When In5P3Sb2 (R3m) is calculated with r2SCAN (remark: without LO-TO splitting), the ω_max(Γ) is 315 cm⁻¹. We ran r2SCAN on SnCdK2O4 (I-4) (remark: without LO-TO splitting) and found that its ω_max(Γ) is 669 cm⁻¹. When inverse perovskite SnSr3O (ε_biax = -1.2% in the (001) plane) is calculated with MACE-MPA-0 (machine-learned potential) (remark: without LO-TO splitting), the ω_max(Γ) is 234 cm⁻¹. When Al3Au4 (I4/mmm) (strained +5.4% in shear between [110] and [001]) is calculated with r2SCAN (remark: without LO-TO splitting), the ω_max(Γ) is 349 cm⁻¹. We ran r2SCAN on GaV5 (Cmmm) (remark: without LO-TO splitting) and found that its ω_max(Γ) is 318 cm⁻¹. When Cs2LiInF6 (P-3m1) (+2.25% shear strain between [11-20] and [0001]) is calculated with HSE06 (remark: without LO-TO splitting), the ω_max(Γ) is 500 cm⁻¹. We ran PBEsol on orthorhombic ZnGeN2 (Pna21) (+2.25% biaxial strain in the (001) plane, other dimensions held) (remark: without LO-TO splitting) and found that its ω_max(Γ) is 728 cm⁻¹. As measured, unstrained ZnGeN2 (Pna21) has a highest zone-centre phonon of 785.9 cm⁻¹ (single crystal, polarized micro-Raman). We ran PET-OMat-S (machine-learned potential) on W2NbSi6 (C222) (remark: without LO-TO splitting) and found that its ω_max(Γ) is 417 cm⁻¹. We ran PBEsol on ZnIrBa2O6 (Fm-3m) (3 GPa) (remark: not the ground state; without LO-TO splitting) and found that its ω_max(Γ) is 748 cm⁻¹. When PdNiCaSi2 (I-4m2) is calculated with r2SCAN (remark: without LO-TO splitting), the ω_max(Γ) is 373 cm⁻¹. When GaAlIn4P2As4 (Cm) (ε_biax = +0.75% in the (001) plane) is calculated with r2SCAN (remark: without LO-TO splitting), the ω_max(Γ) is 351 cm⁻¹. When GaAl2InAs2Sb2 (Pm) (ε_biax = -1.5% in the (010) plane) is calculated with PBEsol (remark: without LO-TO splitting), the ω_max(Γ) is 363 cm⁻¹.